First-principles data

NiV3Ti2 (R-3m) by MACE-MPA-0 (machine-learned potential) → volume 14 Å³/atom
Ga3Cd3Te2SeI3 (P31m) by r²SCAN+D3(BJ) → volume 32 Å³/atom
magnesite (MgCO3) (R-3c) by LDA → volume 9 Å³/atom; vs observed: volume 9.29 Å³/atom (diffraction)
Ga (Cmcm) by r²SCAN+D3(BJ)-ATM → volume 18 Å³/atom; vs observed: volume 18.68 Å³/atom (257 K, diffraction)